Simulation summary

Ti4ZnCoN2 (Amm2) was studied in PET-OMat-S (machine-learned potential), where its atomic volume equals 12.2 Å³/atom.
Within rev-vdW-DF2, HfSeH2 (R3m) ((0001) plane strained biaxially by -2.25%) is found to have an E(ε) − E(0) of 12.35 meV/atom and a mean biaxial stress (tension positive) of -7.827 GPa.
Within HSE06, YNiAl2 (P4/mmm) (remark: doubtful: it includes the strain energy of another functional's geometry) is found to have a mixing energy relative to YAl and NiAl in the Pm-3m structure of 288.6 meV/atom.
ScHfSn (P4/nmm) was studied in PBEsol, where its E_form equals -0.55 eV/atom.
ZrAuIn (P63mc) was studied in HSE06, where its E_form equals -0.52 eV/atom.
Within r2SCAN, TiZr4Zn3 (P4/mmm) (remark: doubtful: it relaxed to a cell whose proportions differ from the given one's by over 8%) is found to have an E_form of -0.22 eV/atom.
In2AlP2As (I-4m2) was studied in PET-OMAD-S (machine-learned potential), where its c44 equals 40.00 GPa, its Poisson's ratio from the Hill-averaged bulk and shear moduli equals 0.299, its empirically estimated Vickers hardness equals 4.629 GPa, its longitudinal wave speed c_L in a polycrystal equals 4.905 km/s, its polycrystalline shear wave velocity equals 2.624 km/s and its θ_D from elastic constants equals 300.6 K.
Within r2SCAN, GaAl5P6 (C222) (remark: without LO-TO splitting) is found to have a highest-frequency Γ mode without LO–TO splitting of 460 1/cm.
Within r2SCAN, Cu3AsS4 (I-42m) (+2% uniaxial strain along [100]) is found to have an atomic volume of 18.2 Å³/atom. Measurements on unstrained Cu3AsS4 (Pmn21) find a volume of 18.37 Å³/atom (diffraction).
TiNbSn2As2 (P4mm) was studied in r2SCAN, where its E_form equals -0.22 eV/atom.
Within SCAN, HfSe (F-43m) (remark: doubtful: it includes the strain energy of another functional's geometry) is found to have an E_form of -0.39 eV/atom.
Within r2SCAN, Cs2KNaOI2 (Immm) ((001) plane strained biaxially by -2.4%) is found to have an E(ε) − E(0) of 6.398 meV/atom and a mean biaxial stress (tension positive) of -1.195 GPa.